DFT results

revPBE+D3 predicts that rutile SnO₂ (space group No. 136) has a highest phonon frequency as q → 0 including the nonanalytic term of 732 cm⁻¹.
r2SCAN gives thenardite (Na2SO4) (space group Fddd) a cell volume per atom of 12.5 Å³ per atom. In experiments on it, the volume is 12.67 Å³/atom (diffraction).
HSEsol predicts that hexagonal Pd₂Si has a unit-cell parameter a of 6.402 angstrom and a c-axis length of 3.465 angstrom. In experiments on Pd2Si (P-62m), a = 6.49, c = 3.45 Å (C22 type).
B3LYP predicts that Ca₁₀Ge₁₆B₆O₅₁ (space group No. 32) has a unit-cell parameter a of 15.265 angstrom, a unit cell dimension b of 26.641 angstrom and a c-axis length of 4.762 angstrom.
BEEF-vdW gives NaBa₂Cu₃S₅ (space group No. 12) a unit-cell parameter a of 16.702 angstrom, a unit cell dimension b of 5.618 angstrom, a c-axis length of 10.475 angstrom and an angle between the a and c axes of 98.46 deg.
optB88-vdW gives cubic ZrO2 (space group Fm-3m) a unit-cell parameter a of 5.109 angstrom. In experiments on it, a = 5.07 Å (fluorite).
rVV10 predicts that Ti2GaN (space group P63/mmc) has a ΔEf of -1.20 eV/atom.
HSE06+D3 predicts that Cd₁₂Ge₁₇B₈O₅₈ (space group No. 81) has a cell volume per atom of 10.9 Å³ per atom. In experiments on it, the volume is 11.02 Å³/atom (293 K, diffraction).
HSE06, changed by as much as spin-orbit coupling changes the semilocal one predicts that CuInTe₂ (space group No. 122) (after r2SCAN+rVV10 structural relaxation) has a theoretical band-gap energy of 0.84 eV. Experimentally, it has a band gap of 0.95 eV.
revTPSS predicts that NiPS₃ (space group No. 12) (remark: it relaxed far from the starting structure) has a spin moment per Ni atom of 1.26 Bohr magnetons. In the lab, NiPS3 (C2/m) shows an ordered moment of 1.05 μB (monoclinic layered honeycomb, for Ni, quoted from earlier experiment).
PET-OMat (a learned potential that was trained on PBE), at its own relaxed structure and not DFT's gives CsCl-type LuPd a cell volume per atom of 20.3 Å³ per atom. Experiment gives it a volume of 19.91 Å³/atom (diffraction).
BEEF-vdW predicts that monoclinic GeP has a cell volume per atom of 24.1 Å³ per atom. Measurements on it find a volume of 20.75 Å³/atom (90 K, diffraction).
G0W0@r2SCAN, plus r2SCAN's shift by spin-orbit coupling predicts that stibnite Sb₂S₃ (after r2SCAN+rVV10 structural relaxation) has a theoretical band-gap energy of 1.85 eV. Experiment gives it a band gap of 1.7 eV (orthorhombic stibnite, single crystal, optical absorption).
PBE+D3 gives BaEu₂ZnO₅ (space group No. 62) a unit-cell parameter a of 12.514 angstrom, a unit cell dimension b of 5.778 angstrom and a c-axis length of 7.212 angstrom. Experimentally, it has a = 7.179, b = 12.536, c = 5.791 Å (orthorhombic green phase (BaY2CuO5 type), (Pbnm setting, x-ray powder Rietveld refinement, on the paper's own axes).
B3LYP predicts that chrysoberyl (BeAl₂O₄) has a ΔEf of -3.31 eV/atom. Experimentally, it has a formation enthalpy of -2280 kJ/mol (298 K).
LAK gives zinc blende HgSe (space group No. 216) (remark: without LO-TO splitting) a highest-frequency Γ mode without LO–TO splitting of 96 cm⁻¹. Experimentally, it has a highest zone-centre phonon of 132 cm⁻¹ (far-infrared reflectivity).
RPBE predicts that K3GdF6 (space group P21/c) has a spin moment per Gd atom of 6.80 Bohr magnetons.
LDA predicts that Rb₃Ti₃O(PO₄)₃(P₂O₇) (space group No. 29) has a ΔEf of -2.87 eV/atom.
r2SCAN predicts that Re₄Si₇ (space group No. 8) has a cohesion energy of 6.07 eV/atom.
PBEsol with its own U and V gives GaV4S8 (space group F-43m) (on the r2SCAN structure) a spin moment per V atom of 1.78 Bohr magnetons. In the lab, GaV4S8 (R3m) shows an ordered moment of 0.3 μB (for V, the larger of two sites' moments, at 1.5 K, by neutron diffraction, on a powder).
G0W0@r2SCAN predicts that wurtz-stannite AgCd₂GaS₄ (r²SCAN-relaxed geometry) has a theoretical band-gap energy of 2.48 eV. As measured, it has a band gap of 2.15 eV (300 K).
PBE predicts that orthorhombic PdSe₂ (space group No. 61) has a cell volume per atom of 24.9 Å³ per atom. Experimentally, it has a volume of 21.20 Å³/atom (diffraction).
LAK gives K2O2 (space group Cmce) a cell volume per atom of 18.8 Å³ per atom. Measurements on K2O2 (Cmce) find a volume of 19.10 Å³/atom (diffraction).
PBEsol gives EuF2 (space group Fm-3m) an orientation-averaged shear modulus G of 31.4 GPa, a tensile modulus (isotropic) of 82.8 GPa, an aggregate Poisson's ratio of 0.318, a C11 of 121 GPa, a C12 of 53.2 GPa and a C13 of 53.2 GPa. When it is measured, the shear modulus is 30.79 GPa (fluorite, single crystal, 300 K, Hill average of single-crystal constants, ultrasonic pulse), the Poisson's ratio is 0.294 (fluorite, single crystal, 300 K, Hill average of single-crystal constants, ultrasonic pulse), the C11 is 121.6 GPa (fluorite, single crystal, 77 K, ultrasonic) and the C12 is 43.4 GPa (fluorite, single crystal, 300 K, ultrasonic).
r2SCAN+rVV10 gives CePO4 (space group P21/c) an incompressibility of 125 GPa. When it is measured, the bulk modulus is 121 GPa (polycrystal).
revPBE predicts that C15 TmPt₂ has a ΔEf of -1.09 eV/atom.
SCAN gives CsSbSe2 (space group P21/c) a unit-cell parameter a of 7.800 angstrom, a unit cell dimension b of 10.211 angstrom, a c-axis length of 7.494 angstrom and an angle between the a and c axes of 102.14 deg.
HSE06+D3 gives orthorhombic perovskite TbFeO₃ a static k value of 23.5. When it is measured, the static permittivity is 22.6 (orthorhombic perovskite, single crystal, along b, 300 K, infrared reflectivity fit).
LDA gives rutile NiF₂ (space group No. 136) a cell volume per atom of 10.3 Å³ per atom. Experiment gives it a volume of 11.12 Å³/atom (diffraction).
HSE06+D3 predicts that EuBiW₂O₉ (space group No. 62) has a unit-cell parameter a of 32.139 angstrom, a unit cell dimension b of 5.616 angstrom and a c-axis length of 3.955 angstrom. In experiments on EuBiW2O9 (Pnma), a = 32.295, b = 5.652, c = 3.985 Å (293 K, diffraction, on the paper's own axes).
revPBE predicts that jadarite NaLiHSiB₃O₈ has a ΔEf of -2.22 eV/atom.
PET-OMat, harmonic, on a structure that the potential relaxed and DFT didn't predicts that rock salt LiBr has an ωTO(Γ) of 144 cm⁻¹. In the lab, LiBr (Fm-3m) shows a zone-centre TO phonon of 170.9 cm⁻¹ (300 K).